At the r2SCAN meta-GGA level, Ca$_2$Zn$_3$GaGe$_4$ (P-4m2) shows a mean interband ε2 from 800 to 2500 nm of 14. At the r2SCAN meta-GGA level, κ-Ga2O3 (Pna21) shows a bulk modulus of 201 GPa. Measurements on Ga2O3 (C2/m) find a bulk modulus of 182.6 GPa (single crystal, resonant ultrasound spectroscopy). According to r²SCAN+rVV10, Cs$_2$NaTmBr$_6$ elpasolite (remark: 4f levels left out) has an energy above hull of 0.0 meV/atom and a density of 4.50 g/cm³. At the r2SCAN meta-GGA level, Y$_4$NiS$_3$ (P2/c) shows a states at the Fermi level per eV per atom of its element (Y 4d) of 0.57, a states at the Fermi level per eV per atom of its element (Ni 3d) of 0.28 and a states at the Fermi level per eV per atom of its element (S 3p) of 0.047. At the r2SCAN meta-GGA level, CaZr$_2$IrO$_8$ (Cmmm) shows an elastic constant (C11) of 389 GPa, an elastic constant (C12) of 31.0 GPa, an elastic constant (C13) of 148 GPa, an elastic constant (C22) of 353 GPa, an elastic constant (C23) of 109 GPa and an elastic constant (C33) of 363 GPa. According to r2SCAN meta-GGA, HfZr$_6$Zn (Pm-3) has a unscreened plasma energy of free electrons of 3.12 eV, a lowest plasmon of 16.35 eV, a plasmonic quality −ε1/ε2 at 633 nm of 0.37, a sunlight absorbed by an opaque piece of 33 %, a daylight through a 10 nm film of 20 % and a mean interband ε2 from 800 to 2500 nm of 61. At the r²SCAN+rVV10 level, Rb$_2$(SH)I (P2$_1$/m) shows an electrons per atom (filled shells, I 5p) of 5.7 and a band centre from the valence band top (filled shells, I 5p) of -0.95 eV. At the r2SCAN meta-GGA level, RaBi$_6$O$_4$(PO$_4$)$_4$ (P-1) shows a field gradient Vzz (Ra) of -9.69 ×10²¹ V/m² and a field gradient's asymmetry (Ra) of 0.80. According to r²SCAN+rVV10, silicon ditelluride (SiTe$_2$) (P2$_1$/c) has a shear modulus of 7.5 GPa, a Young's modulus of 19.2 GPa, a Poisson ratio of 0.27, a density of 4.62 g/cm³, a hydrostatic bulk modulus of 13.9 GPa and a universal anisotropy index of 5.5. As measured, SiTe2 (CdI2 type, P-3m1) has a density of 4.39 g/cm³ (pycnometry). At the r2SCAN meta-GGA level, MgCu$_4$Zn$_3$ (P4/mmm) shows a resistivity times mean free path along worst axis of 8.58 ×10⁻¹⁶ Ω m². According to r²SCAN+U+rVV10, FeBrCl$_2$ (Imma) has a field gradient Vzz (Fe) of 2.71 ×10²¹ V/m², a field gradient's asymmetry (Fe) of 0.11, a field gradient Vzz (Br) of 19.2 ×10²¹ V/m², a field gradient's asymmetry (Br) of 0.52, a quadrupole coupling size (Br) of 144 MHz and a highest NQR line (Br) of 74.9 MHz. At the r2SCAN meta-GGA level, SrCu2Zn10 (Fmmm) shows a reflectance (450 nm) of 71 %, a reflectance (550 nm) of 72 %, a reflectance (633 nm) of 73 % and a reflectance (650 nm) of 73 %. According to r²SCAN+rVV10, Y$_4$AuAsTe$_2$ (P2/m) has a mean Bader charge (Y) of 1.74 e, a mean Bader charge (Au) of -2.12 e, a mean Bader charge (As) of -1.96 e and a mean Bader charge (Te) of -1.45 e. At the r²SCAN+U+rVV10 level, K$_3$Cr$_2$Br$_9$ (P6$_3$/m) shows a field gradient Vzz (Cr) of -0.10 ×10²¹ V/m², a field gradient's asymmetry (Cr) of 0.35, a quadrupole coupling size (Cr) of 0.363 MHz and a highest NQR line (Cr) of 0.185 MHz. According to r²SCAN+rVV10, K$_2$NbBr$_4$Cl$_2$ (C2/m) has an electron mass (at 19° from a) of 1.6 m_e, an electron mass (along b) of 2.4 m_e and an electron mass (at 19° from the normal to the ab plane) of 2.4 m_e. At the r2SCAN meta-GGA level, Ti$_2$TaRu (P4/mmm) shows an interband ε2 (0.5 eV) of 64, an interband ε2 (0.75 eV) of 34, an interband ε2 (1 eV) of 26, an interband ε2 (1.25 eV) of 30, an interband ε2 (1.5 eV) of 29 and an interband ε2 (2 eV) of 24. According to r2SCAN meta-GGA, PtAu$_2$Zn$_2$ (Cmmm) has a nearest neighbours (Pt–Zn) of 2.66 Å and a nearest neighbours (Au–Zn) of 2.70 Å. According to r²SCAN+rVV10, CsLiGd$_2$S$_4$ (Cmcm) has a mean Bader basin volume (Cs) of 33.9 Å³, a mean Bader basin volume (Li) of 3.3 Å³, a mean Bader basin volume (Gd) of 17.2 Å³ and a mean Bader basin volume (S) of 32.2 Å³. According to r2SCAN meta-GGA, KAgPb$_2$ (Cmcm) has a reflectance (450 nm) of 58 %, a reflectance (550 nm) of 52 %, a reflectance (633 nm) of 51 % and a reflectance (650 nm) of 52 %. At the r²SCAN+U level, Sr$_4$MnSnO$_8$ (P4/mmm) shows a volume of 13.9 Å³/atom. At the r2SCAN meta-GGA level, Au$_4$Zn (I4/m) shows an interband ε2 (3 eV) of 8.6 and an interband ε2 (5 eV) of 4.0. According to r²SCAN+rVV10, Cs$_2$P$_3$ (Fddd) has a volume of 35.1 Å³/atom. Measurements on Cs2P3 (Fmmm) find a volume of 35.29 Å³/atom (diffraction). At the r²SCAN+rVV10 level, WMoTe$_2$S$_2$ (P-6m2) shows an electrons per atom (filled shells, Te 5p) of 4.0, a band centre from the Fermi level (filled shells, Te 5p) of -3.40 eV, an electrons per atom (filled shells, S 3p) of 4.4 and a band centre from the Fermi level (filled shells, S 3p) of -4.76 eV. According to r²SCAN+U+rVV10, NiMn$_3$O$_8$ (R-3m) has a gap slope with pressure of -51.1 meV/GPa, a computed gap slope with log volume of 2.35 eV, a computed least direct gap slope with log volume of 2.14 eV, a log moment slope with log volume of 0.13 and a hydrostatic bulk modulus of 45.9 GPa. At the r2SCAN meta-GGA level, Co$_6$InAs$_4$ (P-6m2) shows an elastic constant (C11) of 238 GPa, an elastic constant (C12) of 124 GPa, an elastic constant (C13) of 97.5 GPa, an elastic constant (C33) of 207 GPa and an elastic constant (C44) of 41.7 GPa. At the r2SCAN meta-GGA level, Sc$_5$PtCu$_2$ (I4/mcm) shows a width of hyperbolic range of 0.00 eV and a mean interband ε2 from 800 to 2500 nm of 39. At the r2SCAN meta-GGA level, BaLa2Ti3O10 (P21/m) shows a mean Bader charge (Ba) of 1.64 e, a mean Bader charge (La) of 2.17 e, a mean Bader charge (Ti) of 2.31 e and a mean Bader charge (O) of -1.29 e. According to r2SCAN meta-GGA, VRuRhGe (I-4m2) has an energy of formation of -0.43 eV/atom. At the r²SCAN+rVV10 level, Rb$_2$ErTmSe$_4$ (P2/m) shows an electron density of states mass of 1.2 m_e, an effective density of conduction states at 300 K of 3.5e+19 per cm³, a distance to the next conduction band of 0.00 eV, a hole mass of 0.69 m_e, a hole density of states mass of 1.4 m_e and an effective density of valence states at 300 K of 4.2e+19 per cm³. According to r²SCAN+rVV10, C$_8$H$_{12}$N$_2$O$_3$ (P2$_1$) has an electrons per atom (filled shells, C 2p) of 2.6, a band centre from the valence band top (filled shells, C 2p) of -5.16 eV, an electrons per atom (filled shells, H 1s) of 0.7, a band centre from the valence band top (filled shells, H 1s) of -5.43 eV, an electrons per atom (filled shells, O 2p) of 4.7 and a band centre from the valence band top (filled shells, O 2p) of -2.97 eV. At the r2SCAN meta-GGA level, NbFe$_2$B$_4$ (Immm) (remark: metallic, and in good metals electrons carry most of the heat) shows a bulk over shear modulus of 1.24, a longitudinal sound speed of 8.63 km/s, a transverse sound speed of 5.38 km/s, a mean sound speed of 5.93 km/s, a Debye temperature of 859 K and a minimum lattice thermal conductivity of 2.6 W/(m K). According to r²SCAN+rVV10 shifted to the HSE06 gap, Tl$_2$TcI$_2$Br$_4$ (C2/m) has a refractive index at long wavelengths of 2.48, an electronic permittivity of 6.13, a refractive index at 589 nm of 2.93, a birefringence at long wavelengths of 0.045, a birefringence at 589 nm of 0.145 and an onset of direct absorption at 1 per μm of 2.21 eV.